Measurements on Sr3SiO (Pnma) find a band gap of 0.84 eV (powder, diffuse reflectance). We ran DFT (r2SCAN) on cubic antiperovskite Sr<sub>3</sub>SiO (remark: doubtful: the gap is so narrow that the bands may be crossed or inverted) and found that its calculated bandgap energy is 0.1 eV.

We ran PET-MAD-S 1.6 (machine-learned potential) on SrFeN2 (Cmce) (+0.75% biaxial strain in the (100) plane) and found that its cell volume per atom is 14 Å3/atom.

When HfGeO<sub>4</sub> (P-4m2) is calculated with SevenNet-l3i5 (machine-learned potential), the formation energy from the elements is -2.3 eV atom⁻¹.

In the lab, C5H5BrClN (Pca21) at ambient pressure shows a volume of 12.89 Å³/atom (297 K, diffraction). When C<sub>5</sub>H<sub>5</sub>BrClN (Pca2<sub>1</sub>) (external pressure of 1 GPa) is calculated with HSE06+D3(BJ), the cell volume per atom is 12 Å3/atom.

When CrHfF6 (I4/mmm) (no spin) is calculated with LDA+U, the E − E(FM start) is 4799 meV per Cr atom.

We ran PET-OMat-S (machine-learned potential) on the Ca-Pt-Ga compound Ca<sub>2</sub>Pt<sub>2</sub>Ga (Immm) and found that its compression modulus is 81 GPa.

When Cd<sub>3</sub>MgS<sub>2</sub>Se<sub>2</sub> (Cmmm) (under uniaxial strain of +1% in the [010] direction, other dimensions fixed) is calculated with DFT (PBEsol), the elastic strain energy is 0.665 meV atom⁻¹ and the uniaxial tensile stress (negative in compression) is 1.257 GPa.

We ran PBEsol+D3(BJ) on C<sub>6</sub>N<sub>4</sub> (P2<sub>1</sub>/c) (-0.8% isotropic strain within the (010) plane) (remark: doubtful) and found that its orientationally averaged effective hole mass (harmonic average) is 2.088 m_0.

We ran rVV10 on C<sub>28</sub>Cl<sub>14</sub>O<sub>6</sub> (P2<sub>1</sub>/c) and found that its cell volume per atom is 16 Å3/atom.

We ran LAK on monoclinic Ag<sub>2</sub>CO<sub>3</sub> (remark: doubtful) and found that its orientationally averaged effective hole mass (harmonic average) is 1.268 m_0.

When the Rh-Ni-Al compound RhNi<sub>3</sub>Al<sub>4</sub> (P4/mmm) is calculated with DFT (PBEsol), the mean density of states in a window of roughly ±0.2 eV centred on E<sub>F</sub> is 0.512 states/eV per atom, the shear modulus (VRH average) is 73.92 GPa, the E<sub>VRH</sub> is 195.3 GPa, the elastic stiffness constant C<sub>11</sub> is 221.7 GPa, the elastic stiffness constant C<sub>12</sub> is 165.3 GPa and the elastic stiffness constant C<sub>13</sub> is 156.0 GPa.

We ran DFT (r2SCAN) on zirconium platinum arsenide (Zr<sub>3</sub>Pt<sub>4</sub>As<sub>4</sub>) (I-42m) and found that its formation energy from the elements is -0.9 eV atom⁻¹.